DFT results

| formula | symmetry | system | theory | result | experimental value |
|---|---|---|---|---|---|
| ZrSiO₄ | R-3m | - | MACE-MPA-0 (machine-learned potential) | volume 23.2 A^3/atom | ZrSiO4 (I41/amd): volume = 10.93 Å³/atom (diffraction) |
| Ga₄TeSe₃ | P3m1 | +0.75% uniaxial strain parallel to [1-100] | PBE+D3(BJ) | computed bandgap 0.40 eV | - |
| TaSi₇C₄Ge₄ | P3m1 | - | SevenNet-l3i5 (machine-learned potential) | volume 15.1 A^3/atom | - |
| Mn₅Si₃ | P6₃/mcm | - | r²SCAN | density of electronic states g(E) within roughly 0.4 eV on either side of the Fermi level 0.936 states/eV per atom | - |